{"formula": "Ag2In2SF6", "sg": "Fd-3m", "xc": "r2SCAN", "r2SCAN electronic dielectric constant": 3.91}
{"formula": "La2Po2O", "sg": "#72", "xc": "r2SCAN", "mass density [g/cm³]": 7.85, "energy relative to the most stable decomposition products [meV/atom]": 58, "atomisation energy per atom [eV/atom]": 5.34}
{"formula": "Ag2HfI2Cl4", "sg": "P-1", "xc": "r2SCAN+rVV10", "mass density [g/cm³]": 5.24, "energy relative to the most stable decomposition products [meV/atom]": 91, "atomisation energy per atom [eV/atom]": 3.59}
{"formula": "PbTiSnO6", "sg": "#14", "xc": "r2SCAN+rVV10", "volume per atom [A^3/atom]": 11.7}
{"formula": "nickel chromate", "sg": "#63", "xc": "r2SCAN+U+rVV10", "maximum local magnetic moment [μ_B]": 1.66, "μ0M [T]": 0.00, "ferromagnetic stabilization energy relative to the lowest competing magnetic order [meV per magnetic atom]": -7}
{"formula": "Li2MgNb4O8", "sg": "#10", "xc": "r2SCAN", "volume per atom [A^3/atom]": 10.3}
{"formula": "YBiO3", "sg": "#148", "xc": "DD-RSH-CAM with spin-orbit coupling", "calculated band gap [eV]": 5.07, "measured": "YBiO3 (defective fluorite-type cubic, Fm-3m): smallest direct gap 3.6 eV (film, spectroscopic ellipsometry and optical transmission)"}
{"formula": "LiYO2", "sg": "#62", "xc": "HSE06", "calculated direct band gap [eV]": 6.38, "calculated band-gap energy (incl. SOC) [eV]": 6.35}
{"formula": "Ge2W8Se13S16", "sg": "#2", "xc": "r2SCAN+rVV10", "shear modulus μ [GPa]": 17, "tensile modulus [GPa]": 44}
{"formula": "BaLuHO2", "sg": "#74", "xc": "r2SCAN", "mass density [g/cm³]": 7.40, "energy relative to the most stable decomposition products [meV/atom]": 45, "atomisation energy per atom [eV/atom]": 5.53}
{"formula": "Tl4Cu5Sc9S18", "sg": "#157", "case": "(10-10) surface", "xc": "r2SCAN+rVV10", "surface formation energy [J m⁻²]": 0.83}
{"formula": "triclinic CaGe2O5", "case": "(110) surface", "xc": "r2SCAN", "surface formation energy [J m⁻²]": 0.68}
{"formula": "omeiite (OsAs2)", "sg": "Pnnm", "case": "(110) surface", "xc": "r2SCAN+rVV10", "surface formation energy [J m⁻²]": 1.93}
{"formula": "Bi2MgO4", "sg": "P21/c", "xc": "r2SCAN+rVV10", "shear modulus μ [GPa]": 24, "tensile modulus [GPa]": 62}
{"formula": "K3Mn2Si2O8", "sg": "#81", "xc": "r2SCAN+U", "volume per atom [A^3/atom]": 15.0}
{"formula": "Ni2Mn2Th5N9", "sg": "#71", "xc": "r2SCAN+rVV10", "volume per atom [A^3/atom]": 13.3}
{"formula": "La2ZnO4", "sg": "I4/mmm", "xc": "r2SCAN", "mass density [g/cm³]": 6.60, "energy relative to the most stable decomposition products [meV/atom]": 68, "atomisation energy per atom [eV/atom]": 5.98}
{"formula": "Ba5Ho8Mn4O21", "sg": "I4/m", "xc": "r2SCAN+U", "volume per atom [A^3/atom]": 14.3, "measured": "volume 14.50 Å³/atom (diffraction)"}
{"formula": "Hf3AlC2", "sg": "P-3m1", "xc": "LDA", "compression modulus [GPa]": 181}
{"formula": "CuBe7Zn4", "sg": "#166", "xc": "r2SCAN", "volume per atom [A^3/atom]": 10.1}
{"formula": "SbTeF7", "sg": "#1", "xc": "HSE06", "calculated direct band gap [eV]": 5.55, "calculated band-gap energy (incl. SOC) [eV]": 5.14}
{"formula": "Ag3BeGaSnO6", "sg": "#188", "case": "non-spin-polarized", "xc": "r2SCAN", "calculated direct band gap [eV]": 1.32}
{"formula": "NaSn2Sb2", "sg": "#12", "xc": "r2SCAN+rVV10", "E_form [eV/atom]": -0.20}
{"formula": "Ba8NiTa16O24(PO3)(PO4)15", "sg": "#146", "xc": "r2SCAN", "volume per atom [A^3/atom]": 13.8}
{"formula": "MgHfO3", "sg": "R3c", "xc": "HSE06", "electron Fermi-surface complexity factor calculated with the HSE06 hybrid functional": 0.9, "HSE06 conduction-band effective mass in the light-mass direction [m_0]": 0.79, "maximum eigenvalue of the electron effective mass tensor at the HSE06 level [m_0]": 1.03, "minimum same-k energy spacing from the lowest conduction band to the next near the conduction band minimum in HSE06 [eV]": 0.22, "assured HSE06 conduction-band complexity factor": 0.9, "assured HSE06 electron DOS effective mass [m_0]": 0.57}
{"formula": "PbZr3O2", "sg": "#194", "xc": "r2SCAN", "magnetization M [μB per atom]": 0.00}
{"formula": "Ra4GeTe2", "sg": "#122", "xc": "r2SCAN+rVV10", "mass density [g/cm³]": 6.81, "energy relative to the most stable decomposition products [meV/atom]": 20, "atomisation energy per atom [eV/atom]": 3.59}
{"formula": "BaRu2B2", "sg": "#139", "xc": "r2SCAN", "shear modulus μ [GPa]": 38, "tensile modulus [GPa]": 100}
{"formula": "Hf3SiO8", "sg": "I-42m", "case": "(103) surface", "xc": "r2SCAN", "surface formation energy [J m⁻²]": 1.63}
{"formula": "YGaSn2", "sg": "#63", "case": "(151) surface", "xc": "r2SCAN", "surface formation energy [J m⁻²]": 0.79}
{"formula": "Li2Hf3N4", "sg": "#186", "xc": "r2SCAN", "mass density [g/cm³]": 10.46, "energy relative to the most stable decomposition products [meV/atom]": 65, "atomisation energy per atom [eV/atom]": 6.16, "DOS at the Fermi level [per eV per atom]": 0.20}
{"formula": "Ca2Cu(PO4)2", "sg": "#12", "case": "(001) surface", "xc": "r2SCAN+U+rVV10", "surface formation energy [J m⁻²]": 0.57}